Calculated properties

[PET-OMat-S+D3(BJ) (machine-learned potential)] Zn₃Mg₃S₂Se₄ (space group P3m1), under an applied pressure of 2 GPa: volume = 22 Å³ per atom
[HSE06] Ca₂SrTe₃ (space group C2/m), ordered Immm structure: volume = 34 Å³ per atom
[r2SCAN] PdNiSn4 (space group P4/mmm), +1.5% uniaxial strain along [001]: volume = 22 Å³ per atom
[r2SCAN+rVV10] C5H5N3O (space group P-1): volume = 9 Å³ per atom; vs measured: volume = 9.62 Å³/atom (122 K, diffraction)
[HSE06+D3] C₅₂H₃₂N₆ (space group P1̄), under an applied pressure of 1.5 GPa: volume = 9 Å³ per atom; vs measured: C52H32N6 (P-1) at ambient pressure: volume = 10.63 Å³/atom (295 K, diffraction)
[LDA] C3H12AlN (space group R3m), +1.2% biaxial strain in the (11-20) plane: volume = 8 Å³ per atom
[r2SCAN] NbPt6Zn (space group P4/mmm): volume = 15 Å³ per atom
[HSE06] SnPbO₃ (space group R3̄) (remark: doubtful: it relaxed to a cell whose proportions differ from the given one's by over 8%): volume = 19 Å³ per atom; vs measured: SnPbO3 (Fd-3m): volume = 15.39 Å³/atom (diffraction)
[PBEsol] Mn₂CaO₅ (space group Pmmn): volume = 10 Å³ per atom
[PET-OMat-S (machine-learned potential)] SnTiSe4 (space group P-42c), at 3 GPa: volume = 27 Å³ per atom
[r2SCAN] GaAg₅As (space group P4/mmm): volume = 18 Å³ per atom
[PBEsol] CoCuNi₆ (space group P4/mmm): volume = 10 Å³ per atom